Simulation summary

compound & symmetry & system & method & volume per atom [Å3/atom] & lab value \\
\hline
CSi4 & #166 & - & PBE & 16 & - \\
ordered Ge0.25Si0.75 & #156 & - & WC & 21 & - \\
Al3Co3Ni2 & #99 & - & MACE-MPA-0 (machine-learned potential) & 12 & - \\
Ga2InSb3 & #44 & under biaxial strain of +1% in the (001) plane & PBE+D3(BJ) & 31 & - \\
dyscrasite (Ag3Sb) & #25 & - & r2SCAN & 20 & volume 18.93 Å³/atom (diffraction) \\
ordered Cd0.5Zn0.5Se & #156 & - & LDA & 24 & - \\
BiYO2Te & I4mm & - & SevenNet-l3i5 (machine-learned potential) & 20 & - \\
Zr5Al2C3 & R-3m & +0.5% biaxial strain in the (0001) plane & PET-MAD-S 1.6 (machine-learned potential) & 17 & - \\